Computed values

Formula  Space group  Case  Functional  Remark  Result  lab value
NiCu  No. 12  (100) surface plane, 12.1 Å film  PBEsol  -  work function φ 5.16 eV  -
B2 IrAl  Pm-3m  -  LAK  doubtful  D(E) averaged from about 0.4 eV below to about 0.4 eV above EF 0.214 states/eV per atom  -
Si3H  -  sheet  PBEsol  -  a 3.847 angstrom; thickness d from the bottommost to the topmost atom 10.02 angstrom  -
LiTiO₂  No. 141  (100) surface plane, 6.1 Å film  PBE  -  avg. NN distance rNN 1.984 angstrom; extent of the slab's atomic coordinates along the surface normal 4.267 angstrom; minimum atomic pair distance r_min 1.914 angstrom  -
W₄SnMo₃S₁₆  No. 187  -  PBE+D3(BJ)  -  mass per unit volume 6.371 g/cc; avg. NN distance rNN 2.420 angstrom; a 6.444 angstrom; cell length c 11.99 angstrom; mean nearest-neighbour (NN) distance of molybdenum for a coordination number of 6 2.410 angstrom; mean nearest-neighbour (NN) distance of tin for a coordination number of 6 2.522 angstrom  -
Ta2WNb3C3N3  P31m  neutral Ta vacancy, 36-atom cell  PBEsol  doubtful: the average over energy may be far from the value at the Fermi level itself, and can even change the other way  D(E) averaged from about 0.4 eV below to about 0.4 eV above EF 0.359 states/eV per atom  -
SnSi₄  No. 8  aluminum-for-tin substitution (site 2 of 2), 1 in 6  HSE06  -  computed largest gap near EF 0.341 eV; computed energy of the lowest unoccupied state relative to the highest occupied state 0.000 eV  -
CeAsS  No. 129  (100) surface plane, 5.9 Å film  PBE  -  work function φ 3.87 eV  -
β-gallium oxide  No. 12  (100) surface plane, 17.9 Å film  PBEsol  -  electron affinity (EA) 4.87 eV  electron affinity 4 eV (single crystal, (100) face, photoemission spectroscopy)
ferroelectric lithium niobate  -  (11-20) surface plane, 10.3 Å film  PBEsol  -  electron affinity (EA) 3.87 eV  LiNbO3 (R3c): electron affinity 1.5 eV
HfZr3O8  I-42m  neutral Zr interstitial, 24-atom cell  HSE06@PBE  -  computed largest gap near EF 3.497 eV; computed energy of the lowest unoccupied state relative to the highest occupied state 1.162 eV  -
orthorhombic KCNS  -  (010) surface plane, 13.1 Å film  PBE  doubtful: it includes the strain energy of another functional's geometry  E_surf 0.16 J m-2  -
Zr₄CN₃  No. 12  -  PBE  -  D(E) averaged from about 0.2 eV below to about 0.2 eV above EF 0.277 states/eV per atom  -
Hf₅ZrN₆  No. 157  neutral nitrogen-site vacancy, 36-atom cell  PBE  -  D(E) averaged from about 0.4 eV below to about 0.4 eV above EF 0.282 states/eV per atom  -
In₃Al₂P₃As₂  No. 160  (11-20) surface plane, 4.1 Å film  PBE  -  avg. NN distance rNN 2.442 angstrom; extent of the slab's atomic coordinates along the surface normal 2.970 angstrom; minimum atomic pair distance r_min 2.307 angstrom  -
Ba₂LaSbO₆  No. 148  zinc-for-lanthanum substitution, 1 in 4  PBE  -  computed largest gap near EF 3.217 eV; computed energy of the lowest unoccupied state relative to the highest occupied state 0.000 eV  -
Ga₄TeSe₂S  No. 156  neutral hydrogen at an interstitial site, 32-atom cell  PBE+D3(BJ)  doubtful  total spin moment ms of the cell 0.445 μB; highest spin moment of any atom 0.017 μB  -
NiPt  No. 187  -  PBE  -  a 2.721 angstrom; cell length c 4.247 angstrom; mass per unit volume 15.47 g/cc; avg. NN distance rNN 2.641 angstrom; minimum atomic pair distance r_min 2.641 angstrom  -
W2MoGeSi5  Cm  (010) surface, 4.6 Å film  MACE-MPA-0 (machine-learned potential)  -  E_surf 1.78 J m-2  -
Si2CGe  R3m  (11-20) surface, 8.8 Å film  PBE  -  D(E) averaged from about 0.2 eV below to about 0.2 eV above EF 0.257 states/eV per atom  -
AlBNSb  No. 160  (11-20) surface plane, 5.1 Å film  PBEsol  -  D(E) averaged from about 0.2 eV below to about 0.2 eV above EF 0.240 states/eV per atom  -
CaMnBi₂  No. 129  (100) surface plane, 9.0 Å film  PBE  not the ground state; doubtful: it includes the strain energy of another functional's geometry  E_surf 0.52 J m-2  -
TiRuO₄  No. 65  (010) surface plane, 6.6 Å film  HSE06  doubtful: this k-mesh is coarse for a metal  electron affinity (EA) 5.20 eV  -
In₂SeS  No. 186  two-dimensional (2D) nanosheet, 3 layers  HSE06@PBE  doubtful  valence band maximum below the vacuum level 6.39 eV  -
PdNiGeSi  No. 11  (001) surface plane, 12.0 Å film  PBEsol  -  avg. NN distance rNN 2.338 angstrom; extent of the slab's atomic coordinates along the surface normal 10.99 angstrom; minimum atomic pair distance r_min 2.256 angstrom  -
Al₄Se₃S  No. 156  iron-for-aluminum substitution (site 2 of 4), 1 in 16  PBE+rVV10L+U  doubtful  total spin moment ms of the cell 4.999 μB  -
VWMo2Si8  I-4m2  neutral Si vacancy (next to 2 Mo, 5 Si, 2 V and 1 W), 24-atom cell, from the pure elements  PET-OMat-S (machine-learned potential)  -  defect formation energy 2.71 eV  -
Mn₂CoNiP₂  No. 11  (010) surface plane, 3.4 Å film  PBEsol  -  avg. NN distance rNN 2.258 angstrom; extent of the slab's atomic coordinates along the surface normal 2.043 angstrom; minimum atomic pair distance r_min 2.199 angstrom  -
zircon-type lutetium arsenate  -  neutral lutetium-site vacancy, 48-atom cell  r2SCAN+rVV10  -  total spin moment ms of the cell 3 μB; highest spin moment of any atom 0.251 μB  -
SnGe15  P3m1  neutral Ge vacancy (site 6 of 15), 48-atom cell  LAK  doubtful: the moment doesn't fit the electron count, so bands are partly filled on this k-mesh  total spin moment ms of the cell 0.647 μB; highest spin moment of any atom 0.162 μB  -
TiVZn₆  No. 123  -  PBE+D3(BJ)  -  mean atomic volume 13.8 A^3/atom  -
Ge₂S₂TeSe  -  two-dimensional (2D) nanosheet  PBE  -  D(E) averaged from about 0.4 eV below to about 0.4 eV above EF 0.321 states/eV per atom  -